{"formula": "Ta3NbC4", "sg": "Cmmm", "case": "-1.5% uniaxial strain along [001]", "xc": "DFT-PBE", "length of lattice vector a [angstrom]": 6.374, "b-axis length [angstrom]": 8.978, "c lattice constant [angstrom]": 3.117, "ρ [g cm⁻³]": 12.73, "mean NN distance [angstrom]": 2.227, "shortest bond length from Nb to its first coordination sphere [angstrom]": 2.239}
{"formula": "cubic Pt7Cu", "sg": "Fm-3m, no. 225", "xc": "DFT-PBEsol", "length of lattice vector a [angstrom]": 7.764, "ρ [g cm⁻³]": 20.29, "mean NN distance [angstrom]": 2.745, "observed": "a = 7.789 Å (diffraction), density = 19.958 g/cm³ (kitagohaite, Ca7Ge type, calculated from X-ray cell)"}
{"formula": "orthorhombic AlB5N4P2", "sg": "Amm2, no. 38", "xc": "PBE+D3(BJ)", "length of lattice vector a [angstrom]": 6.694, "b-axis length [angstrom]": 2.817, "c lattice constant [angstrom]": 15.06, "ρ [g cm⁻³]": 2.327, "mean NN distance [angstrom]": 1.557}
{"formula": "orthorhombic Ti3Al5", "sg": "Pmmm, no. 47", "case": "+1% axial strain in the [100] direction", "xc": "DFT-PBEsol", "length of lattice vector a [angstrom]": 3.927, "b-axis length [angstrom]": 3.991, "c lattice constant [angstrom]": 8.038, "ρ [g cm⁻³]": 3.671, "mean NN distance [angstrom]": 2.751, "shortest bond length from Al to its first coordination sphere [angstrom]": 2.727}
{"formula": "monoclinic NbSiC2", "sg": "Pm, no. 6", "xc": "DFT-r2SCAN", "length of lattice vector a [angstrom]": 5.932, "b-axis length [angstrom]": 3.208, "c lattice constant [angstrom]": 12.62, "ρ [g cm⁻³]": 5.014, "mean NN distance [angstrom]": 1.929, "conventional unit cell angle β [°]": 91.82}
{"formula": "orthorhombic Mg4Zn3O7", "sg": "Imm2, no. 44", "case": "+1% equibiaxial strain in (010)", "xc": "DFT-PBE", "length of lattice vector a [angstrom]": 3.066, "b-axis length [angstrom]": 4.246, "c lattice constant [angstrom]": 21.44, "ρ [g cm⁻³]": 4.825, "mean NN distance [angstrom]": 2.123, "shortest bond length from O to its first coordination sphere [angstrom]": 2.123}
{"formula": "orthorhombic Cu5NiSn2", "sg": "Amm2, no. 38", "xc": "DFT-PBEsol", "length of lattice vector a [angstrom]": 4.251, "b-axis length [angstrom]": 5.394, "c lattice constant [angstrom]": 9.473, "ρ [g cm⁻³]": 9.384, "mean NN distance [angstrom]": 2.573, "shortest bond length from Cu to its first coordination sphere [angstrom]": 2.525}
{"formula": "monoclinic Hf2Zr3Se10", "sg": "C2/m, no. 12", "case": "+1.5% axial strain in the [010] direction", "xc": "DFT-PBE", "length of lattice vector a [angstrom]": 12.54, "b-axis length [angstrom]": 5.077, "c lattice constant [angstrom]": 11.88, "ρ [g cm⁻³]": 7.023, "mean NN distance [angstrom]": 2.685, "shortest bond length from Hf to its first coordination sphere [angstrom]": 2.661}
{"formula": "hcp Mg", "sg": "P63/mmc", "xc": "DFT-PBE", "length of lattice vector a [angstrom]": 3.199, "c lattice constant [angstrom]": 5.164, "ρ [g cm⁻³]": 1.764, "mean NN distance [angstrom]": 3.175, "observed": "a = 3.203, c = 5.196 Å (hcp), density = 1.738 g/cm³ (near STP)"}
{"formula": "HfZrTi2O8", "sg": "Imm2", "case": "-0.8% biaxial strain in the (001) plane", "xc": "DFT-PBEsol", "length of lattice vector a [angstrom]": 6.613, "b-axis length [angstrom]": 6.626, "c lattice constant [angstrom]": 6.205, "ρ [g cm⁻³]": 6.028, "mean NN distance [angstrom]": 1.961, "shortest bond length from Hf to its first coordination sphere [angstrom]": 2.038}
{"formula": "monoclinic PtNi3Si4", "sg": "Pm, no. 6", "xc": "DFT-PBEsol", "length of lattice vector a [angstrom]": 5.214, "b-axis length [angstrom]": 3.417, "c lattice constant [angstrom]": 5.660, "ρ [g cm⁻³]": 7.963, "mean NN distance [angstrom]": 2.298, "conventional unit cell angle β [°]": 90.24}
{"formula": "monoclinic ZrCl4", "sg": "P2/c, no. 13", "case": "+2.4% axial strain in the [100] direction", "xc": "PBE+D3(BJ)", "length of lattice vector a [angstrom]": 6.477, "b-axis length [angstrom]": 7.354, "c lattice constant [angstrom]": 6.226, "ρ [g cm⁻³]": 2.780, "mean NN distance [angstrom]": 2.397, "shortest bond length from Zr to its first coordination sphere [angstrom]": 2.326, "observed": "ZrCl4 (P2/c): a = 6.361, b = 7.407, c = 6.256 Å (X-ray diffraction, on the paper's own axes); unstrained ZrCl4 (P2/c): density = 2.8 g/cm³ (298 K)"}
{"formula": "Cd5HgSe3Te3", "sg": "Cm", "case": "-0.5% uniaxial strain along [100]", "xc": "DFT-PBEsol", "length of lattice vector a [angstrom]": 7.678, "b-axis length [angstrom]": 13.40, "c lattice constant [angstrom]": 7.716, "ρ [g cm⁻³]": 6.122, "mean NN distance [angstrom]": 2.680, "shortest bond length from Te to its first coordination sphere [angstrom]": 2.773}
{"formula": "In2GaAlN4", "sg": "Cm", "case": "+0.75% uniaxial strain along [100]", "xc": "DFT-PBEsol", "length of lattice vector a [angstrom]": 11.22, "b-axis length [angstrom]": 3.322, "c lattice constant [angstrom]": 5.740, "ρ [g cm⁻³]": 6.034, "mean NN distance [angstrom]": 1.967, "shortest bond length from Al to its first coordination sphere [angstrom]": 1.869}
{"formula": "trigonal GaAl2PAs2", "sg": "P3m1, no. 156", "xc": "DFT-PBEsol", "length of lattice vector a [angstrom]": 3.961, "c lattice constant [angstrom]": 9.709, "ρ [g cm⁻³]": 3.833, "mean NN distance [angstrom]": 2.408, "shortest bond length from P to its first coordination sphere [angstrom]": 2.365, "longest P–neighbour distance in the first coordination sphere [angstrom]": 2.403}
{"formula": "Ga2AlBN4", "sg": "P3m1", "case": "at 6 GPa", "xc": "DFT-PBEsol", "length of lattice vector a [angstrom]": 2.991, "c lattice constant [angstrom]": 9.840, "ρ [g cm⁻³]": 5.081, "mean NN distance [angstrom]": 1.765, "shortest bond length from Al to its first coordination sphere [angstrom]": 1.849, "longest Al–neighbour distance in the first coordination sphere [angstrom]": 1.850}
{"formula": "trigonal NbMoN2", "sg": "P-3m1, no. 164", "case": "-3% axial strain in the [0001] direction", "xc": "DFT-r2SCAN", "length of lattice vector a [angstrom]": 2.914, "c lattice constant [angstrom]": 5.580, "ρ [g cm⁻³]": 8.776, "mean NN distance [angstrom]": 2.179, "shortest bond length from Nb to its first coordination sphere [angstrom]": 2.200, "longest Nb–neighbour distance in the first coordination sphere [angstrom]": 2.200}
{"formula": "SnSi3O8", "sg": "C2/m", "case": "at 9 GPa", "xc": "DFT-PBEsol", "length of lattice vector a [angstrom]": 8.453, "b-axis length [angstrom]": 5.644, "c lattice constant [angstrom]": 4.311, "ρ [g cm⁻³]": 5.347, "mean NN distance [angstrom]": 1.791, "shortest bond length from Sn to its first coordination sphere [angstrom]": 1.993}
{"formula": "Ta2O5", "sg": "Pmmn", "case": "-0.5% uniaxial strain along [001]", "xc": "DFT-PBE", "length of lattice vector a [angstrom]": 3.872, "b-axis length [angstrom]": 13.14, "c lattice constant [angstrom]": 3.886, "ρ [g cm⁻³]": 7.422, "mean NN distance [angstrom]": 1.934, "shortest bond length from Ta to its first coordination sphere [angstrom]": 1.904, "observed": "unstrained Ta2O5 (phase not stated): density = 8.24 g/cm³"}
{"formula": "cubic Sc4Co7Ge6", "sg": "Im-3m, no. 229", "xc": "DFT (LDA)", "length of lattice vector a [angstrom]": 7.660, "ρ [g cm⁻³]": 7.596, "mean NN distance [angstrom]": 2.457, "shortest bond length from Ge to its first coordination sphere [angstrom]": 2.376, "longest Ge–neighbour distance in the first coordination sphere [angstrom]": 2.424, "observed": "a = 7.85 Å (U4Re7Si6 type)"}
{"formula": "monoclinic TiVSi4", "sg": "P2/c, no. 13", "case": "+1% axial strain in the [100] direction", "xc": "DFT-r2SCAN", "length of lattice vector a [angstrom]": 5.901, "b-axis length [angstrom]": 4.658, "c lattice constant [angstrom]": 5.801, "ρ [g cm⁻³]": 4.401, "mean NN distance [angstrom]": 2.479, "shortest bond length from Ti to its first coordination sphere [angstrom]": 2.539}
{"formula": "MoSeTe", "sg": "C2/m", "xc": "rev-vdW-DF2", "length of lattice vector a [angstrom]": 27.87, "b-axis length [angstrom]": 3.420, "c lattice constant [angstrom]": 5.907, "ρ [g cm⁻³]": 7.267, "mean NN distance [angstrom]": 2.602, "conventional unit cell angle β [°]": 100.9}
{"formula": "hexagonal SiO2", "sg": "P6_222, no. 180", "case": "+3% equibiaxial strain in (0001)", "xc": "DFT-PBE", "length of lattice vector a [angstrom]": 5.261, "c lattice constant [angstrom]": 5.382, "ρ [g cm⁻³]": 2.320, "mean NN distance [angstrom]": 1.632, "shortest bond length from O to its first coordination sphere [angstrom]": 1.632, "longest O–neighbour distance in the first coordination sphere [angstrom]": 1.632, "observed": "unstrained SiO2 (high quartz (hexagonal, called α in source), P6222): density = 2.533 g/cm³ (high-temperature form); unstrained SiO2 (β-quartz, P6222): a = 5.01, c = 5.47 Å (high-temperature phase)"}
{"formula": "hexagonal Ge3Si3N8", "sg": "P-6, no. 174", "case": "+1% equibiaxial strain in (0001)", "xc": "DFT-PBE", "length of lattice vector a [angstrom]": 7.970, "c lattice constant [angstrom]": 3.005, "ρ [g cm⁻³]": 4.161, "mean NN distance [angstrom]": 1.785, "shortest bond length from N to its first coordination sphere [angstrom]": 1.754, "longest N–neighbour distance in the first coordination sphere [angstrom]": 1.885}